Q: What does DFT-PBEsol give for rhombohedral TiSnC<sub>2</sub> in R-3m (P = 3 GPa)?
A: The calculated bandgap is 0.0 eV.

Q: What does HSE06@PBE give for trigonal Mo<sub>4</sub>SeTe<sub>7</sub> in P3m1 (under biaxial strain of +1.5% in the (0001) plane, other dimensions fixed)?
A: The calculated bandgap is 0.7 eV.

Q: What does GW (G₀W₀@PBE) give for KAlTe2 in I4/mcm?
A: The calculated bandgap is 2.7 eV.

Q: What does HSE06@PBE give for ilmenite NbLiO<sub>3</sub>?
A: The calculated bandgap is 5.8 eV.
As measured, NbLiO3 (R3c) has an optical gap of 3.72 eV (single crystal, undoped).

Q: What does HSE06@PBE give for Zn6S3SeTe2 in P3m1 (-0.8% biaxial strain in the (0001) plane)?
A: The calculated bandgap is 1.2 eV.

Task: estimate the optB88-vdW result for cubic AlNb<sub>4</sub>Te<sub>8</sub> in F-43m ((111)-plane biaxial strain: +1.5%).
Answer: calculated bandgap 0.0 eV

Q: What does HSE06@PBE give for hexagonal Ga<sub>3</sub>NSe<sub>3</sub> in P-62m (P = 3 GPa)?
A: The calculated bandgap is 1.1 eV.

Q: What does DFT-PBE give for cubic AlFe<sub>3</sub>H in Pm-3m?
A: The calculated bandgap is 0.0 eV.

Task: estimate the LAK result for FeNiF4 in Cmmm.
Answer: calculated bandgap 0.2 eV

Task: estimate the HSE06+D3(BJ) result for Mg3SeTe2 in Imm2 (+1.5% uniaxial strain along [100]).
Answer: calculated bandgap 3.1 eV

Task: estimate the DFT-PBEsol result for B33 NiZr in Cmcm ((001)-plane biaxial strain: -2.4%).
Answer: calculated bandgap 0.0 eV
Experiment gives unstrained NiZr (CrB type, Cmcm) a band gap of 0 eV (a metal, no gap).

Q: What does DFT (r2SCAN) give for monoclinic B<sub>2</sub>NAs in Pm (+3% [001]/[010] shear strain)?
A: The calculated bandgap is 0.0 eV.

Task: estimate the PBEsol+D3(BJ) result for orthorhombic Sb<sub>2</sub>Se<sub>3</sub> in Pnma (remark: doubtful: the k-points may have missed a band edge, or a crossing of bands).
Answer: calculated bandgap 0.8 eV
When it is measured, the band gap is 1.2 eV (orthorhombic).

Task: estimate the PBEsol+SOC result for AuCu3-type Pd<sub>3</sub>Mg.
Answer: calculated bandgap 0.0 eV

Q: What does hybrid DFT (HSE06) give for TiSi2O6 in C222?
A: The calculated bandgap is 5.8 eV.

Q: What does GLLB-SC give for hexagonal MoWTe<sub>4</sub> in P-6m2 (under biaxial strain of +1.6% in the (0001) plane, other dimensions fixed)?
A: The calculated bandgap is 1.0 eV.

Q: What does HSE06@PBE give for 8H-SiC?
A: The calculated bandgap is 2.7 eV.
In experiments on it, the band gap is 2.86 eV (8H, indirect, exciton gap).

Q: What does HSE06@PBE give for trigonal W<sub>2</sub>SeTe<sub>3</sub> in P3m1 ((0001)-plane biaxial strain: -2.4%) (remark: doubtful: the step to a band edge, which was taken from another method's bands, may not hold here)?
A: The calculated bandgap is 1.0 eV.

Q: What does GW (G₀W₀@PBEsol) give for WO3 in Pm-3m (+1.5% biaxial strain in the (001) plane)?
A: The calculated bandgap is 0.9 eV.
Measurements on unstrained WO3 (P21/c) find a band gap of 2.62 eV.

Q: What does r2SCAN+D4 give for CuGaSiO4 in Cc (+1% biaxial strain in the (001) plane, other dimensions held)?
A: The calculated bandgap is 0.9 eV.

Task: estimate the HSE06@PBE result for trigonal Au<sub>3</sub>RbSe<sub>2</sub> in P-3m1 ((0001)-plane biaxial strain: +1.2%).
Answer: calculated bandgap 1.8 eV

Q: What does HSE06@PBE give for NaBiS2 in I41/amd (+3% biaxial strain in the (001) plane)?
A: The calculated bandgap is 1.2 eV.
In the lab, NaBiS2 (alloy, Fm-3m) shows a band gap of 1.4 eV (nanostructure, optical absorption).

Q: What does HSE06@PBE give for alpha-cristobalite-like CO2 in P41212 (-3.6% biaxial strain in the (001) plane)?
A: The calculated bandgap is 9.1 eV.

Task: estimate the SCAN result for tetragonal SrNa<sub>2</sub>SiS<sub>4</sub> in P-42c.
Answer: calculated bandgap 2.6 eV
When SrNa2SiS4 (R3c) is measured, the band gap is 3.87 eV (powder, 295 K, diffuse reflectance).